With r2SCAN, we obtain for InTlLa₂ [P4/mmm, no. 123] a calculated band gap of 0.00 eV.

With r2SCAN, we obtain for ordered Cd₀.₈Zn₀.₂S [R3m, no. 160] (gap: HSE06, wavelength: 589, thickness: 500) a calculated Kane energy E_P of the lowest direct interband transition of 5.13 eV.

With r2SCAN, we obtain for Ga₂Ag₂TeS₃ [C2, no. 5] a hydrogenic donor binding energy of 21.7 meV, a hydrogenic donor radius of 32.8 Å and a static permittivity ε_s in the screened Coulomb potential of a point charge of 10.1.

Calculations on BaZn2O3 [Immm] with a hybrid's calculation of manganese's light (HSE06 ΔSCF on r2SCAN+U's structure, scaled to measurement) yield a Mn²⁺ emission energy of 1.629 eV.

Calculations on Al₄CoGd₂Ge₂ [I4/mmm, no. 139] with r2SCAN yield a site magnetic moment (max.) of 7.11 Bohr magnetons, a magnetisation μ_0M of 0.00 T, an absolute value of the spin polarization at E_F of 0.00 % and a FM stabilisation energy against the most favourable competing order of -9 meV per magnetic atom.

Calculations on Cd₂IrY [Cmcm, no. 63] with r2SCAN yield a formation energy per atom of -0.44 eV per atom.

Calculations on Ga₃Ge [Fm3̄m, no. 225] with RPBE (remark: relaxed again to a volume 9% larger than its try's) yield an E_ads of CO (RPBE) of -0.01 eV.

Calculations on AlSiS(0001) [R3̄m, no. 166] with r2SCAN yield a valence band maximum below the vacuum level of 4.81 eV.

With r2SCAN+rVV10, we obtain for Ho₅PbTe₅ [C2/m, no. 12] a crystal density of 8.15 g/cm3, an energy relative to competing phases of -11 meV atom⁻¹ and a DOS at E_F of 0.21 per eV per atom.

Calculations on AuMg₂Gd [Cmcm, no. 63] with r2SCAN yield a cell volume per atom of 23.1 Å³/atom.

Calculations on As₂O₃ [P2₁, no. 4] with r2SCAN yield an electronic dielectric permittivity ε_el (r2SCAN meta-GGA) of 3.65.

With r2SCAN+U, we obtain for Pb3ZrTi2O9 [Pmm2] a cell volume per atom of 13.6 Å³/atom.

With r2SCAN, we obtain for Al₁₂CoY₄ [Im3̄m, no. 229] (spin polarization neglected) a compression modulus of 89 GPa.

With r2SCAN, we obtain for ScFe3Co8Ga4 [R-3m] a rigidity modulus of 93 GPa and a Young's modulus of 238 GPa.

Calculations on MnGa₃N₂₀O₅₆(101̄) [P1, no. 1] with r2SCAN+rVV10 (remark: perhaps lowered by a distortion) yield a γ_surf of 0.25 J/m².

Calculations on NaRbO [P4/nmm, no. 129] with r2SCAN+rVV10 yield a compression modulus of 43 GPa.

With r2SCAN, we obtain for gurimite (V₂Ba₃O₈) a compression modulus of 79 GPa.

With r2SCAN, we obtain for Ca2LaAgF8 [I4/mmm] a rigidity modulus of 32 GPa and a Young's modulus of 85 GPa.

Calculations on a neutral vacant Mg site (Va_Mg) in Mg₃SeS₂ [Cc, no. 9] (μ_Mg at the Mg-rich limit) with r2SCAN yield a formation enthalpy of 6.00 eV.

Calculations on the (001) surface of SrZrO3 [Pnma] with r2SCAN yield a γ_surf of 1.31 J/m².

Calculations on HgAg₂SiTe₃S [Cm, no. 8] with r2SCAN+rVV10 yield a crystal density of 6.26 g/cm3, an energy relative to competing phases of 66 meV atom⁻¹ and an energy of cohesion of 2.98 eV per atom.

Calculations on TaZr₇N₈ [Fm3̄m, no. 225] with r2SCAN yield a net spin moment of 0.00 μB per atom.

With r2SCAN, we obtain for the (01-1) surface of ZnMoO4 [P-1] a γ_surf of 0.31 J/m².

Calculations on ZrBiO₄ [P1̄, no. 2] with HSE06 yield a calculated band gap of 2.10 eV.